Computed values

compound	space group	system	theory	remark	result	experiment
Nb$_{4}$CN$_{3}$	Cmmm, No. 65	strained +3% in shear between [001] and [100]	r2SCAN	-	average DOS within approximately ±0.2 eV of the Fermi level 0.373 states/eV per atom; energy relative to the unstrained structure 6.819 meV atom⁻¹; shear stress component 6.871 GPa	-
Na2MnO3	C2/m	-	rSCAN	not the ground state	largest atomic spin magnetic moment 2.889 Bohr magnetons	-
WMoN2	P63/mmc	+3% uniaxial strain along [1-100], other dimensions held	MACE-MPA-0 (machine-learned potential)	-	energy relative to the unstrained structure 18.83 meV atom⁻¹; uniaxial normal stress (compression negative) 19.12 GPa	-
pre-perovskite TiPbO$_{3}$	-	(110) biaxial strain, ε$_{∥}$ = -2.25%, ε$_{⊥}$ = 0	PBE	doubtful	harmonic mean of the directional hole effective masses 1.333 m0	-
rhombohedral TiBaO$_{3}$	R3m, No. 160	(0001) plane strained biaxially by -1%	PBE	-	length of lattice vector a 5.691 Å; cell parameter along the c axis 7.116 Å; crystal density 5.820 g/cm³; mean nearest-neighbor separation 2.059 Å; shortest Ti–neighbor distance in the first coordination shell 1.874 Å; maximum first-shell bond length around titanium 1.874 Å	unstrained TiBaO3 (P4mm): density 6.08 g/cm³; unstrained TiBaO3 (R3m): a = 5.655, c = 6.953 Å (diffraction)
AlIn$_{2}$Sb$_{3}$	P3m1, No. 156	-	PET-OMat-S (machine-learned potential)	-	G$_{Hill}$ 19.06 GPa; isotropic Young's modulus in the Voigt–Reuss–Hill (VRH) scheme 49.16 GPa; elastic modulus C$_{11}$ 67.63 GPa; elastic modulus C$_{12}$ 26.53 GPa; elastic modulus C$_{13}$ 21.46 GPa; elastic modulus C$_{33}$ 76.87 GPa	-
InPd$_{2}$Ni	F$\bar{4}$3m, No. 216	under 6 GPa	PBE+D2	-	V/N 15 Å^3/atom	-
AlIn$_{3}$O$_{6}$	R3, No. 146	-	SevenNet-l3i5+D3(BJ) (machine-learned potential)	-	formation enthalpy -2.0 eV per atom	-
hexagonal La$_{2}$O$_{2}$S	P$\bar{3}$m1, No. 164	strained +6.75% in shear between [11$\bar{2}$0] and [1$\bar{1}$00]	PBE	-	energy relative to the unstrained structure 12.43 meV atom⁻¹; shear stress component 2.950 GPa	-
OsSi	Pm-3m	+3% shear strain between [110] and [001]	MACE-MPA-0 (machine-learned potential)	-	wavenumber of the lowest-lying optical phonon at the Brillouin zone centre (negative if imaginary) 164.8 cm^-1	-
wurtzite AlP	P6$_{3}$mc, No. 186	-	PBEsol	-	V/N 20 Å^3/atom	-
Mo$_{2}$Se$_{3}$Te	P3m1, No. 156	uniaxial [11$\bar{2}$0] strain of +1.2%	PBEsol	-	calculated bandgap energy 0.5 eV	Mo2Se3Te (alloy, P63/mmc): optical gap 1.42 eV (1 layer, photoluminescence peak)